Simulation summary

HSE12s+SOC run on Cd1 Ni5 P1 in P4/mmm finished: calculated band gap = 0.00 eV
DFT (LDA) run on Cu1 Ni1 Pd1 Sn1 in Pmmm, +2.4% shear deformation between [001] and [010] (remark: without LO-TO splitting) finished: highest Γ-point phonon frequency = 242 cm^-1
DSH run on LuOBr in Pmmn finished: calculated direct band gap = 7.184 eV
PET-OMat-S (machine-learned potential) run on B2 Ba1 Pt2 in I4/mmm finished: E_form = -0.34 eV/atom
PBE0 run on Al1 Ga7 S3 Se5 in P3m1, +2.25% equibiaxial strain in (0001) finished: calculated direct band gap = 2.324 eV
PBEsol+DMFT run on Zr4Pt2NiPd in Pm, -0.8% biaxial strain in the (001) plane finished: long-time d-shell moment in the paramagnet (maximum over sites) = 0.045 μB, largest instantaneous d-electron local moment = 1.042 μB, quasiparticle mass enhancement = 1.025
DFT-PBEsol run on Fe3Mn2Pt4Ag3 in P2/m finished: magnetization M = 0.94 Bohr magnetons per atom
BEEF-vdW run on Al2 Cd4 Sr3 in C2/m (remark: doubtful: it includes the strain energy of another functional's geometry) finished: E_form = -0.25 eV/atom
EAM (force field) run on α-Ti3Au in Pm-3m finished: atomic volume = 18.1 Å^3/atom; vs experiment: volume = 17.83 Å³/atom (diffraction)
PET-MAD-S 1.6+D3(BJ) (machine-learned potential) run on Br2 Cs1 I1 in P6_3/mmc (remark: doubtful: it relaxed to a cell whose proportions differ from the given one's by over 8%; without LO-TO splitting) finished: highest Γ-point phonon frequency = 209 cm^-1
HSE06+D3 run on As1 Bi1 Se2 Te1 in R-3m finished: atomic volume = 27.4 Å^3/atom
DFT-HSE06 run on SrPb3V2O8 in Amm2, on the lattice of Ba3SrV2O8 finished: maximum local spin moment = 0.983 μB
DFT-r2SCAN run on C15 TaCo2 in Fd-3m finished: elastic stiffness constant C44 = 121.2 GPa, maximum local spin moment = 1.461 μB, Hill-averaged Poisson ratio = 0.308, aggregate compressional wave velocity V_P = 5.317 km s⁻¹, aggregate shear-wave velocity V_S = 2.800 km s⁻¹, Θ_D (elastic) = 398.0 K
BEEF-vdW run on DyRuNi in Imma, -3.6% biaxial strain in the (100) plane finished: magnetization M = 1.60 Bohr magnetons per atom
r2SCAN+rVV10 run on ordered Sn1.5Ge1.5Cl8 in P1, uniaxial ε_[100] = +4.5%, ε_⊥ = 0 finished: mean nearest-neighbour distance = 2.361 angstrom, minimum distance from Ge to its nearest neighbors = 2.180 angstrom, longest Ge bond length in the first coordination shell = 2.517 angstrom
DFT-r2SCAN run on LiCrSe2 in R-3m finished: magnetization M = 0.75 Bohr magnetons per atom
DFT-HSE06 run on TlIBr6 in R-3m finished: calculated band gap = 1.90 eV
optPBE-vdW run on Nb1 S2 in P6_3/mmc, relaxed from P63/mmc finished: N(E) within ~0.4 eV of E_F = 0.608 states/eV per atom
DFT-r2SCAN run on Ge1 O8 Si2 Zr1 in I-42m finished: harmonic average of the effective mass of holes over crystal directions = 2.037 mₑ
DFT-PBEsol run on MgSc4Ag2Zn in R-3m finished: atomic volume = 19.7 Å^3/atom
DFT-r2SCAN run on Ge1 O5 Sc2 in C2/c (remark: doubtful) finished: harmonic average of the effective mass of holes over crystal directions = 2.812 mₑ
DFT-HSE06 run on Al1 Ni8 in I4/mmm finished: calculated band gap = 0.00 eV
LC-ωPBE run on Rb1 Te1 in P-62m, at 2 gigapascals finished: calculated band gap = 5.92 eV
DFT-HSE06 run on As1 Ga2 In3 Sb4 in Imm2 finished: calculated band gap = 0.19 eV